Simulation summary

TeCr3O8 (space group No. 6) | PET-OMat-S (machine-learned potential) | mean atomic volume: 11.8 Å^3/atom
PdLi (space group No. 187) | PBE | mean atomic volume: 14.2 Å^3/atom [observed: volume = 13.70 Å³/atom (diffraction)]
NbYBe2Si2 (space group No. 164), (0001) in-plane biaxial strain of +2% | MACE-MPA-0 (machine-learned potential) | mean atomic volume: 15.3 Å^3/atom
antiperovskite PdMn3N (space group No. 221), FM spin arrangement | PBE | mean atomic volume: 12.2 Å^3/atom [observed: PdMn3N (Pm-3m): volume = 12.60 Å³/atom (diffraction)]
Ni3Pr2DyGe6 (space group No. 166) | PBE | mean atomic volume: 18.0 Å^3/atom
Hf2SrSnO6 (space group No. 123) | AM05 | mean atomic volume: 13.8 Å^3/atom
Co2Ir2NiCu3 (space group P1) | MACE-MPA-0 (machine-learned potential) | mean atomic volume: 12.4 Å^3/atom
Ga4Mo (space group No. 71), pressure: 8 GPa | PBEsol | mean atomic volume: 15.8 Å^3/atom